Relaxed structures from a DFT study of interstitial Mo in LaAlO3 (R-3c)

They can include metastable forms and reference structures, such as a clean host or a free molecule. Learned potentials proposed many of the starting structures, and made any amorphous part.

A periodic cell (Al40La40MoO120, atomic moments summing to 2 μB), relaxed in r2SCAN:
201
Lattice="-2.6844 -4.6495 13.1107 8.0532 7.7492 8.7405 -13.4219 1.5498 4.3702" pbc="T T T"
O 1.423 2.402 3.214
La -5.369 -0.003 3.292
La 0.012 0.007 3.292
O -1.253 2.181 3.281
O -2.752 -0.035 3.378
Al -2.68 1.548 4.375
Al -13.367 1.576 4.393
Al -8.052 1.551 4.375
O -2.577 3.128 5.409
O 2.752 3.135 5.364
La -2.676 -1.541 5.478
O -6.802 0.677 5.507
O -1.423 0.698 5.529
O -9.478 0.922 5.466
O -4.118 0.925 5.463
O 1.253 0.919 5.462
La -5.372 3.099 5.465
La -0.011 3.093 5.45
Al 2.644 4.62 6.486
Al -10.732 0.004 6.567
Al -5.373 0.004 6.56
Al 0.003 0.002 6.566
O 4.085 3.715 7.474
O -9.309 -0.673 7.614
O -3.938 -0.668 7.613
La -2.694 1.547 7.645
La -8.05 1.55 7.648
O -9.304 3.725 7.65
O -3.944 3.728 7.647
O 1.386 3.741 7.644
O -1.279 3.947 7.591
O -6.619 3.972 7.606
O -6.63 -0.912 7.652
O -1.258 -0.927 7.653
O -10.845 1.522 7.704
O -5.494 1.526 7.683
O -0.125 1.513 7.696
Al -8.059 -1.541 8.74
Al -2.687 -1.538 8.742
Al -10.741 3.101 8.738
Al -5.369 3.099 8.738
Al -0.054 3.074 8.72
Mo 4.027 5.424 8.741
O -4.113 -2.151 9.826
O -13.284 0.022 9.818
La -10.735 0.015 9.842
O -7.941 0.038 9.792
La -5.377 0.018 9.83
O -2.556 0.02 9.803
La -0.006 -0.008 9.835
O -1.453 2.446 9.817
O -6.796 2.465 9.825
La -2.68 4.648 9.83
La -8.05 4.652 9.819
O -5.241 4.658 9.8
O -0.029 4.664 9.817
O 1.255 7.101 9.838
O 6.668 7.108 9.839
O -1.429 -2.42 9.87
O -4.12 2.22 9.872
O 1.221 2.212 9.901
O -9.482 2.26 9.897
O -1.43 6.906 9.875
O 3.97 7.134 10.008
La 2.357 4.425 10.112
Al -5.372 -3.036 10.904
Al -8.047 1.548 10.929
Al -2.693 1.542 10.92
Al -5.321 6.17 10.907
Al -0.048 6.229 10.947
Al 5.41 6.229 10.997
O -3.904 -3.761 11.953
O -10.881 -1.561 12.048
La -13.403 -1.54 12.007
La -8.051 -1.536 12.017
La -2.678 -1.541 12.018
O -9.315 0.63 12.021
O -3.934 0.638 12.023
O 1.429 0.602 12.027
O -6.611 0.848 11.97
O -12 0.871 11.991
O -1.256 0.87 11.984
La -10.727 3.106 12.024
La -5.363 3.086 12.019
O -6.623 5.298 12.015
O -1.287 5.307 12.04
O 4.094 5.298 12.044
O -3.938 5.494 11.978
O -5.339 7.735 12.037
La -2.688 7.752 12.023
O -5.473 -1.563 12.052
O -0.128 -1.57 12.051
O -8.115 3.017 12.083
O 2.539 3.026 12.125
O -2.788 3.071 12.052
La -0.09 3.068 12.088
O 1.356 5.52 12.066
O -0.128 7.741 12.054
Al -10.746 0.004 13.114
Al -5.36 -0.003 13.11
Al 0.004 -0.011 13.111
Al -8.016 4.567 13.114
Al -2.694 4.653 13.119
Al 2.684 4.655 13.173
O -7.99 -3.016 14.14
La -10.742 -3.085 14.204
La -5.38 -3.106 14.2
O -2.559 -3.062 14.158
O -4.106 -0.871 14.233
O -12.172 -0.637 14.201
O -6.791 -0.63 14.203
O -1.425 -0.623 14.201
La -8.055 1.537 14.207
La -2.701 1.541 14.217
La 2.686 1.54 14.203
O -10.632 1.563 14.173
O -5.225 1.562 14.175
O 0.129 1.577 14.161
O -6.769 3.732 14.224
O -1.421 3.774 14.233
O 3.95 3.782 14.246
O -9.463 3.952 14.225
O -4.103 4.013 14.207
O 1.261 4.024 14.24
La -5.355 6.209 14.206
O -2.571 6.225 14.182
La -0.011 6.205 14.214
O 2.812 6.228 14.19
O -9.495 -0.848 14.254
O -7.821 6.125 14.303
O -4.089 8.451 14.263
Al -2.688 -1.552 15.287
Al -13.413 -1.542 15.304
Al -8.059 -1.548 15.295
Al -10.734 3.036 15.319
Al -5.365 3.094 15.297
Al -0.001 3.101 15.31
O -6.623 -2.26 16.327
O 1.42 2.417 16.349
O -9.309 -2.467 16.399
O -14.653 -2.446 16.406
O -11.985 -2.221 16.352
La -10.729 -0.018 16.395
O -8.165 -0.039 16.432
La -5.372 -0.014 16.382
O -2.822 -0.022 16.405
La -0.008 -0.008 16.376
O -6.622 2.17 16.389
O -1.263 2.178 16.38
O -9.311 2.395 16.369
O -3.941 2.437 16.364
La -8.055 4.648 16.386
O -5.509 4.632 16.414
O -0.141 4.63 16.427
O 5.24 4.622 16.433
La -2.683 4.651 16.397
La 2.683 4.66 16.391
O -3.939 6.831 16.399
O -6.61 7.093 16.394
Al 2.685 1.545 17.42
Al -8.047 1.541 17.484
Al -2.687 1.548 17.477
Al -5.366 6.201 17.488
O -10.611 -1.527 18.541
O 1.275 0.901 18.549
O -7.912 3.119 18.537
O 2.831 3.173 18.468
La -13.412 -1.547 18.579
O -12.168 0.668 18.611
O -6.798 0.673 18.61
O -1.443 0.656 18.57
O -9.476 0.912 18.572
O -4.114 0.918 18.565
La -5.37 3.097 18.567
O -2.544 3.118 18.55
La 0.002 3.101 18.578
O -4.112 5.313 18.6
O 1.259 5.355 18.596
O -6.79 5.571 18.584
O -1.432 5.58 18.575
Al -10.733 -0.004 19.664
Al -5.374 -0.004 19.656
Al -8.052 4.649 19.654
Al -2.687 4.656 19.667
La 3.013 1.775 20.482
O -0.231 1.625 20.661
O -9.313 3.725 20.724
O 1.411 3.797 20.739
O -6.631 3.975 20.731
O -1.283 4.017 20.74
O -10.865 1.521 20.773
La -8.042 1.544 20.75
O -5.481 1.524 20.782
La -2.697 1.54 20.757
O -3.949 3.736 20.758
Al -5.358 3.096 21.845
Al -0.036 3.182 21.85
O -9.409 2.229 22.898
O -6.766 2.442 22.923
La -7.963 4.68 22.875
O -5.265 4.678 22.912

A periodic cell (Al40La40MoO120, charge -2), relaxed in r2SCAN:
201
Lattice="-2.6844 -4.6495 13.1107 8.0532 7.7492 8.7405 -13.4219 1.5498 4.3702" pbc="T T T"
O 1.426 2.393 3.197
La -0.008 -0.002 3.287
O -1.25 2.183 3.282
O -2.724 -0.047 3.393
Al -2.678 1.545 4.37
Al -13.368 1.575 4.402
Al -8.054 1.553 4.373
O 2.722 3.148 5.346
O -2.596 3.136 5.388
La -2.676 -1.541 5.454
O -6.805 0.698 5.521
O -1.426 0.708 5.541
O -9.477 0.926 5.468
O -4.119 0.93 5.463
O 1.249 0.917 5.457
La -5.373 3.099 5.462
La 0.005 3.1 5.453
Al 2.674 4.642 6.538
Al -10.733 0.007 6.569
Al -5.371 0.004 6.559
Al 0.003 0.002 6.566
O 4.079 3.635 7.437
O -9.308 -0.69 7.597
O -3.936 -0.683 7.602
La -8.05 1.55 7.648
La -2.689 1.543 7.641
O -9.303 3.721 7.648
O -3.946 3.723 7.641
O 1.362 3.74 7.619
O -1.288 3.921 7.565
O -6.618 3.951 7.589
O -6.631 -0.906 7.652
O -1.256 -0.933 7.659
O -10.826 1.515 7.721
O -5.478 1.516 7.693
O -0.123 1.504 7.697
Al -8.061 -1.537 8.739
Al -2.69 -1.546 8.742
Al -10.745 3.105 8.739
Al -5.368 3.096 8.737
Al -0.055 3.076 8.707
Mo 4.024 5.424 8.741
O -4.121 -2.154 9.823
O -13.288 0.024 9.818
La -10.733 0.021 9.846
La -5.377 0.018 9.832
O -2.576 0.027 9.788
La -0.003 -0.006 9.832
O -7.961 0.055 9.773
O -1.454 2.444 9.803
O -6.796 2.461 9.818
La -2.678 4.648 9.828
La -8.063 4.655 9.833
O -5.249 4.656 9.787
O -0.075 4.685 9.781
O 1.246 7.108 9.843
O -1.44 -2.406 9.892
O -4.119 2.232 9.881
O 1.219 2.194 9.888
O -9.484 2.282 9.911
O -1.433 6.936 9.887
O 6.689 7.111 9.86
O 3.973 7.214 10.043
La 2.358 4.442 10.101
Al -5.382 -3.033 10.906
Al -8.047 1.548 10.93
Al -2.687 1.545 10.918
Al -5.321 6.162 10.909
Al -0.048 6.237 10.942
Al 5.378 6.208 10.942
O -3.905 -3.742 11.963
La -13.419 -1.551 12.019
O -10.885 -1.558 12.049
La -8.051 -1.555 12.022
La -2.679 -1.545 12.018
O -9.316 0.631 12.022
O -3.925 0.642 12.025
O 1.436 0.604 12.027
O -6.603 0.833 11.954
O -12 0.864 11.98
O -1.245 0.856 11.958
La -10.725 3.119 12.03
La -5.379 3.091 12.025
La -0.043 3.091 12.046
O -6.616 5.292 12.008
O -1.29 5.321 12.031
O -3.937 5.462 11.964
La -2.692 7.748 12.022
La 2.694 7.743 12.02
O -5.458 -1.555 12.05
O -0.109 -1.578 12.063
O -8.077 3 12.097
O 2.592 3.005 12.15
O -2.765 3.066 12.056
O 4.101 5.314 12.068
O 1.345 5.53 12.085
O -5.295 7.714 12.07
O -0.121 7.742 12.064
Al -10.751 0.005 13.113
Al -5.357 -0.004 13.108
Al 0.005 -0.004 13.108
Al -8.041 4.613 13.113
Al -2.687 4.653 13.113
Al 2.692 4.659 13.171
O -8.03 -2.999 14.123
O 0.116 1.591 14.138
La -10.731 -3.092 14.197
La -5.383 -3.118 14.19
O -2.561 -3.052 14.153
O -4.107 -0.863 14.24
O -12.183 -0.642 14.195
O -6.794 -0.628 14.197
O -1.429 -0.617 14.192
La 2.687 1.539 14.2
O -10.65 1.556 14.17
La -8.063 1.558 14.198
O -5.224 1.559 14.171
La -2.688 1.552 14.202
O -6.752 3.723 14.213
O -1.409 3.806 14.238
O -9.442 3.908 14.226
O -4.088 4.007 14.209
O 1.276 4.021 14.242
La -5.365 6.209 14.206
O -2.581 6.238 14.167
La -0.002 6.206 14.204
O 2.8 6.238 14.187
O -9.505 -0.833 14.266
O 3.956 3.81 14.266
O -7.77 6.08 14.349
O -4.081 8.479 14.285
Al -2.688 -1.55 15.283
Al -13.42 -1.546 15.303
Al -8.061 -1.548 15.29
Al -10.725 3.033 15.315
Al -5.362 3.093 15.293
Al 0.002 3.102 15.299
O -6.623 -2.28 16.309
O -11.988 -2.234 16.34
O 1.413 2.39 16.324
O -9.311 -2.46 16.404
O -14.652 -2.444 16.418
O -8.146 -0.055 16.446
La -10.732 -0.019 16.388
La -5.373 -0.018 16.375
O -2.819 -0.023 16.403
La -0.009 -0.005 16.395
O -6.619 2.169 16.39
O -1.271 2.186 16.365
O -9.31 2.357 16.356
O -3.942 2.43 16.359
O -5.502 4.626 16.419
O -0.123 4.626 16.432
La -8.059 4.653 16.37
La -2.679 4.651 16.393
La 2.681 4.661 16.39
O -3.937 6.829 16.401
O -6.612 7.093 16.405
O 5.252 4.609 16.451
Al 2.677 1.54 17.419
Al -8.047 1.538 17.481
Al -2.687 1.55 17.472
Al -5.368 6.201 17.488
O 2.775 3.195 18.44
O -10.628 -1.516 18.528
O 1.267 0.887 18.522
O -7.93 3.124 18.528
O -2.553 3.124 18.541
La -13.415 -1.544 18.579
O -12.17 0.683 18.618
O -6.8 0.69 18.623
O -1.443 0.657 18.555
O -9.475 0.905 18.569
O -4.117 0.921 18.56
La -5.376 3.099 18.567
La 0.009 3.098 18.59
O -4.112 5.32 18.601
O 1.256 5.394 18.604
O -6.784 5.564 18.595
O -1.437 5.582 18.569
Al -10.735 -0.003 19.662
Al -5.375 -0.007 19.651
Al -8.056 4.647 19.662
Al -2.692 4.657 19.667
La 3.01 1.759 20.488
O -0.284 1.672 20.61
O -9.329 3.727 20.72
O 1.386 3.844 20.735
O -6.645 3.944 20.723
O -1.303 4.028 20.749
O -10.853 1.511 20.774
La -8.049 1.542 20.757
O -5.472 1.512 20.794
La -2.688 1.542 20.757
O -3.966 3.743 20.752
Al -5.368 3.096 21.849
Al -0.015 3.137 21.848
O -9.398 2.219 22.875
O -6.764 2.429 22.93
La -8.011 4.659 22.916
O -5.289 4.684 22.904

A periodic cell (Al40La40MoO120, charge +6), relaxed in r2SCAN:
201
Lattice="-2.6844 -4.6495 13.1107 8.0532 7.7492 8.7405 -13.4219 1.5498 4.3702" pbc="T T T"
O -2.8 0.043 3.213
La 0.02 0.022 3.27
O -1.298 2.264 3.316
O 1.388 2.476 3.323
Al -8.073 1.558 4.351
Al -2.687 1.552 4.373
O -6.77 0.645 5.377
O -9.447 0.816 5.416
O 1.306 0.839 5.408
La -5.393 3.083 5.413
O -1.403 0.61 5.459
O -4.058 0.805 5.472
O -7.954 3.052 5.516
O -2.571 3.066 5.517
La 0.028 3.135 5.46
O 2.801 3.061 5.52
Al -10.741 0.015 6.538
Al -5.442 0.039 6.494
Al 0.071 0.042 6.496
Al 2.688 4.653 6.545
O -10.852 1.612 7.557
La -8.078 1.57 7.621
O -5.475 1.591 7.558
O -0.131 1.573 7.588
La -2.671 1.754 7.578
O -9.369 3.837 7.639
O 1.362 3.843 7.646
La 5.343 6.163 7.634
O -1.261 -0.858 7.695
O -6.65 -0.801 7.67
O -9.353 -0.636 7.68
O -4.019 -0.643 7.746
O -3.994 3.855 7.652
O -6.683 3.991 7.685
O -1.323 3.985 7.687
O 4.05 4.01 7.692
Mo -2.678 -1.472 8.63
Al -8.053 -1.542 8.726
Al -10.735 3.115 8.727
Al -5.375 3.078 8.735
Al 0.006 3.11 8.737
O -4.041 2.139 9.74
O -4.042 6.909 9.748
O -1.456 -2.58 9.818
La -10.713 0.016 9.801
O -9.436 2.202 9.768
O 1.322 2.217 9.771
O -6.748 2.321 9.798
O -1.372 2.342 9.809
La -8.066 4.626 9.809
La -2.675 4.683 9.822
La 2.679 4.66 9.818
O -1.368 6.832 9.753
O 3.982 6.855 9.776
O 1.305 7.015 9.798
O 6.648 7.052 9.777
O -3.93 -2.356 9.948
O -7.968 -0.053 9.908
O -2.538 -0.089 9.903
O -13.319 -0.038 9.907
La -5.528 0.091 9.895
La 0.153 0.093 9.876
O -5.254 4.544 9.918
O 0.104 4.6 9.902
Al -8.089 1.569 10.927
Al 2.702 1.58 10.919
Al -2.687 1.683 10.935
Al -5.374 6.118 10.941
Al 0.004 6.209 10.91
Al 5.362 6.211 10.871
Al -2.679 -3.142 10.974
O -10.827 -1.493 11.921
O -5.457 -1.474 11.948
O -0.17 -1.467 11.92
O -8.166 3.161 11.932
O -2.804 3.215 11.927
O 2.572 3.163 11.946
O -5.491 7.807 11.888
O -0.122 7.825 11.91
O -3.938 -3.689 12.034
La -8.097 -1.534 12.035
O -9.367 0.756 12.041
O -4.009 0.819 12.04
O 1.363 0.764 12.006
O -12.052 0.921 12.047
O -6.687 0.917 12.046
La -10.717 3.131 12
La -5.396 3.125 12.04
La 0.013 3.156 12.026
O -6.692 5.392 12.017
O -1.314 5.434 12.034
O 4.07 5.397 12.021
La -2.663 7.73 12.006
La 2.657 7.764 11.981
O -1.348 0.945 12.09
O -3.998 5.584 12.071
O 1.377 5.577 12.073
La -2.676 -1.04 12.406
Al -10.744 0.016 13.091
Al -5.444 0.041 13.135
Al 0.049 0.048 13.12
Al -8.062 4.661 13.095
Al -2.694 4.685 13.1
Al 2.686 4.662 13.096
Al -5.382 9.261 13.164
La 5.362 6.206 13.982
O -9.464 -0.903 14.147
O -12.173 -0.726 14.129
O -6.754 3.77 14.146
O -1.377 3.776 14.146
O 3.995 3.754 14.143
O -4.062 8.417 14.116
La -5.405 -3.08 14.241
O -4.091 -0.836 14.224
O -6.775 -0.731 14.171
O -1.374 -0.649 14.247
O 0.137 1.535 14.25
La 2.688 1.54 14.166
La -8.077 1.57 14.196
O -9.427 3.918 14.176
O -4.067 3.924 14.18
O 1.314 3.936 14.193
O -7.94 6.169 14.245
La -5.37 6.186 14.205
La -0.034 6.219 14.178
O -7.953 -3.139 14.26
O -2.568 -3.095 14.252
O -10.666 1.509 14.268
O -5.287 1.531 14.259
La -2.713 1.711 14.323
O -2.59 6.167 14.267
O 2.832 6.16 14.297
Al -13.338 -1.55 15.285
Al -8.068 -1.538 15.284
Al -5.391 3.118 15.29
Al -0.011 3.104 15.279
Al -2.691 -1.543 15.383
O -14.834 -2.298 16.321
O -8.17 0.053 16.302
La -8.055 4.644 16.329
La 2.534 4.591 16.308
O -5.489 4.712 16.318
O -0.082 4.705 16.311
O 5.22 4.716 16.329
O -9.376 -2.342 16.395
O -12.082 -2.176 16.444
O -6.676 -2.197 16.426
La -10.705 0.005 16.388
La -5.383 0.021 16.391
La -0.008 0.014 16.389
O -2.806 0.054 16.355
O -6.673 2.289 16.39
O -1.316 2.302 16.388
O -9.369 2.453 16.415
O -3.986 2.476 16.422
O 1.362 2.458 16.431
La -2.682 4.697 16.395
O -3.991 6.957 16.399
O -6.667 7.131 16.4
Al 2.626 1.514 17.44
Al -8.051 1.552 17.44
Al -2.684 1.558 17.489
Al -5.367 6.215 17.46
O -12.12 0.643 18.488
O -6.756 0.636 18.508
O -1.363 0.665 18.517
O -9.432 0.804 18.537
O -4.061 0.827 18.544
La -5.353 3.083 18.523
O -4.064 5.303 18.523
O 1.364 5.314 18.494
O -1.361 5.452 18.531
La -13.409 -1.533 18.599
O 1.32 0.81 18.552
O -7.933 3.037 18.587
O 2.838 3.047 18.613
O -2.569 3.054 18.634
La -0.033 3.084 18.57
O -6.764 5.506 18.552
Al -8.051 4.6 19.536
Al -10.757 -0.003 19.645
Al -5.352 0.034 19.634
Al -2.649 4.639 19.64
Al 2.597 4.642 19.681
La -8.044 1.393 20.622
O -5.458 1.609 20.647
La -2.658 1.542 20.747
O -10.875 1.593 20.656
O -0.102 1.605 20.676
O -9.366 3.801 20.693
O -6.669 3.993 20.736
La -5.218 6.108 20.667
O 1.406 3.832 20.788
O -3.976 3.865 20.764
O -1.287 4.014 20.791
Al -5.303 3.069 21.809
Al 0.005 3.099 21.839
La -8.078 4.095 22.609
O -9.403 2.147 22.816
La -2.651 4.63 22.931
O -5.279 4.576 23.002

A periodic cell (Al40La40MoO120, charge -1, atomic moments summing to 0.9 μB), relaxed in r2SCAN:
201
Lattice="-2.6844 -4.6495 13.1107 8.0532 7.7492 8.7405 -13.4219 1.5498 4.3702" pbc="T T T"
O 1.424 2.407 3.216
La 0.009 0.005 3.291
O -1.254 2.185 3.28
O -2.748 -0.034 3.377
Al -2.68 1.546 4.372
Al -13.364 1.576 4.404
Al -8.052 1.552 4.374
O -2.581 3.127 5.402
La -0.008 3.095 5.449
O 2.748 3.133 5.363
La -2.677 -1.545 5.474
O -6.8 0.677 5.503
O -1.423 0.693 5.524
O -9.473 0.922 5.469
O -4.117 0.925 5.463
O 1.254 0.915 5.46
La -5.372 3.099 5.46
Al 2.647 4.624 6.492
Al -10.73 0.006 6.57
Al -5.372 0.005 6.559
Al 0.003 0.001 6.565
O 4.081 3.7 7.467
O -9.311 -0.673 7.616
O -3.939 -0.664 7.619
La -8.052 1.55 7.65
La -2.692 1.545 7.641
O -9.305 3.725 7.648
O -3.949 3.727 7.641
O 1.369 3.738 7.622
O -1.288 3.936 7.576
O -6.621 3.973 7.608
O -6.633 -0.903 7.652
O -1.259 -0.929 7.655
O -10.84 1.522 7.709
O -5.497 1.531 7.675
O -0.132 1.511 7.685
Al -8.06 -1.538 8.74
Al -2.689 -1.544 8.745
Al -10.741 3.103 8.739
Al -5.369 3.097 8.737
Al -0.058 3.073 8.707
Mo 4.027 5.424 8.741
O -4.116 -2.153 9.829
O -13.281 0.018 9.823
La -10.736 0.015 9.845
O -7.947 0.043 9.792
La -5.378 0.017 9.83
O -2.557 0.015 9.806
La -0.006 -0.009 9.834
O -1.451 2.438 9.805
O -6.795 2.461 9.821
O -5.235 4.647 9.803
La -2.672 4.647 9.827
La -8.053 4.656 9.823
O -0.065 4.679 9.79
O 1.249 7.105 9.839
O -1.434 -2.424 9.874
O -4.116 2.214 9.864
O 1.224 2.186 9.876
O -9.482 2.262 9.896
O -1.434 6.918 9.876
O 6.684 7.111 9.858
O 3.973 7.149 10.014
La 2.337 4.428 10.12
Al -5.381 -3.032 10.906
Al -8.047 1.549 10.929
Al -2.686 1.543 10.918
Al -5.316 6.16 10.907
Al -0.052 6.239 10.944
Al 5.406 6.225 10.989
O -3.908 -3.736 11.975
O -10.886 -1.558 12.042
O -0.126 -1.565 12.045
La -13.415 -1.547 12.014
La -8.05 -1.542 12.016
O -5.474 -1.55 12.043
La -2.677 -1.541 12.017
O -9.316 0.633 12.021
O -3.931 0.645 12.025
O 1.433 0.603 12.022
O -12.001 0.876 11.993
O -6.61 0.852 11.972
O -1.249 0.874 11.977
La -10.727 3.115 12.03
La -5.363 3.089 12.018
O -2.781 3.073 12.044
O -6.617 5.293 12.013
O -1.286 5.318 12.038
O -3.934 5.48 11.975
La 2.685 7.743 12.028
La -2.696 7.751 12.025
O -0.133 7.752 12.048
O -8.108 3.018 12.079
O 2.579 3.011 12.144
La -0.051 3.083 12.058
O 4.103 5.31 12.063
O 1.352 5.546 12.089
O -5.304 7.719 12.061
Al -10.746 0.002 13.112
Al -5.359 -0.002 13.109
Al 0.005 -0.006 13.106
Al -8.02 4.575 13.114
Al -2.687 4.652 13.114
Al 2.693 4.659 13.178
O -7.998 -3.018 14.143
La -10.743 -3.089 14.203
La -5.379 -3.114 14.192
O -2.552 -3.061 14.166
O -9.496 -0.852 14.25
O -4.104 -0.875 14.228
O -12.174 -0.645 14.197
O -6.79 -0.632 14.201
O -1.424 -0.621 14.196
La -8.056 1.542 14.204
La -2.69 1.547 14.207
La 2.687 1.541 14.199
O -10.631 1.55 14.179
O -5.22 1.558 14.18
O 0.13 1.579 14.154
O -6.759 3.73 14.216
O -1.413 3.781 14.226
O -9.445 3.922 14.223
O -4.094 4.008 14.207
O 1.268 4.024 14.238
La -5.358 6.212 14.204
O -2.572 6.226 14.182
La -0.008 6.208 14.21
O 2.816 6.228 14.201
O 3.955 3.789 14.255
O -7.813 6.116 14.315
O -4.08 8.462 14.275
Al -2.687 -1.55 15.286
Al -13.419 -1.543 15.303
Al -8.059 -1.549 15.292
Al -10.724 3.032 15.316
Al -5.363 3.094 15.296
Al 0.001 3.101 15.301
O -6.624 -2.262 16.325
O 1.414 2.41 16.337
O -9.311 -2.461 16.4
O -14.655 -2.438 16.416
O -11.989 -2.214 16.358
La -10.728 -0.017 16.392
O -8.159 -0.043 16.429
La -5.371 -0.016 16.377
O -2.825 -0.018 16.399
La -0.007 -0.004 16.376
O -6.62 2.17 16.389
O -1.267 2.184 16.372
O -9.308 2.377 16.366
O -3.942 2.44 16.366
La -8.065 4.65 16.38
O -5.509 4.631 16.413
O -0.136 4.632 16.424
O 5.239 4.621 16.438
La -2.68 4.653 16.395
La 2.682 4.658 16.392
O -3.937 6.833 16.402
O -6.612 7.093 16.403
Al 2.677 1.541 17.414
Al -8.046 1.538 17.482
Al -2.687 1.55 17.474
Al -5.366 6.199 17.488
O 2.79 3.188 18.448
O -10.609 -1.531 18.546
O 1.267 0.89 18.529
O -7.917 3.117 18.538
O -2.543 3.118 18.549
La -13.414 -1.546 18.579
O -12.167 0.664 18.603
O -6.796 0.673 18.605
O -1.441 0.656 18.559
O -9.473 0.904 18.57
O -4.115 0.916 18.561
La -5.373 3.096 18.567
La 0.012 3.099 18.582
O -4.111 5.31 18.596
O 1.255 5.372 18.596
O -6.785 5.565 18.59
O -1.433 5.58 18.574
Al -10.734 -0.005 19.662
Al -5.376 -0.006 19.652
Al -8.054 4.648 19.66
Al -2.689 4.655 19.666
La 3.033 1.772 20.472
O -0.24 1.633 20.647
O -9.321 3.725 20.723
O 1.392 3.828 20.738
O -6.639 3.969 20.736
O -1.293 4.019 20.745
O -10.868 1.521 20.761
La -8.045 1.542 20.753
O -5.481 1.523 20.78
La -2.695 1.538 20.758
O -3.959 3.742 20.755
Al -5.365 3.097 21.848
Al -0.033 3.174 21.848
O -9.404 2.204 22.873
O -6.767 2.431 22.924
La -8.001 4.667 22.904
O -5.272 4.676 22.918
